DFT results

| crystal | symmetry | system | method | result | measured |
|---|---|---|---|---|---|
| La3SeS2 | P-3m1, No. 164 | on the lattice of Y3SeS2 | r2SCAN meta-GGA | ρ_ab (phonon-limited, 300 K) 13.44 μΩ·cm; phonon resistivity ρ_ph parallel to c at T = 300 K 13.10 μΩ·cm; λ 0.336; electron MFP at 300 K 9.722 nm | - |
| Al | Fm-3m | - | DFT-LDA | atomic volume 15.9 Å³ per atom | volume 16.41 Å³/atom (diffraction) |
| MgAuZn2 | I-4m2, No. 119 | - | GGA-PBEsol | direction-averaged ρλ 10.80 10⁻¹⁶ Ω m²; ρ_0λ within the basal plane 10.15 10⁻¹⁶ Ω m²; ρ_0λ along c 12.40 10⁻¹⁶ Ω m²; Poisson's ratio (Hill) 0.370; longitudinal acoustic velocity (polycrystalline average) 3.710 km s⁻¹; shear sound speed (polycrystalline) 1.687 km s⁻¹ | - |
| SnSi3 | Pmmn, No. 59 | -4.5% uniaxial strain along [010] | WC | total energy per atom referenced to zero strain 19.36 meV per atom; uniaxial stress σ (positive in tension) -5.932 GPa | - |